Crystal; Space group; System; Functional; Remark; Result; experiment
WO2; -; 2D slab; PBE0@PBE; -; IP 7.02 eV; -
B2AlN3; Imm2; -; PBEsol; doubtful; hole effective mass mh* harmonically averaged over directions 0.759 m_0; -
α-Ti; P63/mmc; -; PBEsol; -; mean atomic volume 16.7 Å³/atom; volume 17.64 Å³/atom (diffraction)
CsPbF3; Amm2; -; HSE06@PBE; -; calculated energy gap 4.19 eV; -
Pt5Ni3Ge2Si6; Pm; -; PBE; -; mean atomic volume 14.6 Å³/atom; -
Sn3Ge3N8; Imm2; -; PET-OMat-S+D3(BJ) (machine-learned potential); -; E_form 0.00 eV atom⁻¹; -
Sc2LuAlO6; P-6m2; under 3 GPa; r2SCAN0; -; calculated smallest direct gap 6.390 eV; -
CrN; I4/mmm; (001) in-plane biaxial strain of +2.4%, no out-of-plane cell relaxation; LDA; -; "largest on-site spin moment 1.686 μB; energy difference ΔE with respect to the unstrained lattice 21.40 meV/atom; average in-plane normal stress (+ tensile, − compressive) 16.66 GPa"; unstrained CrN (orthorhombic antiferromagnetic, Pnma): ordered moment 2.36 μB (for Cr, neutron diffraction)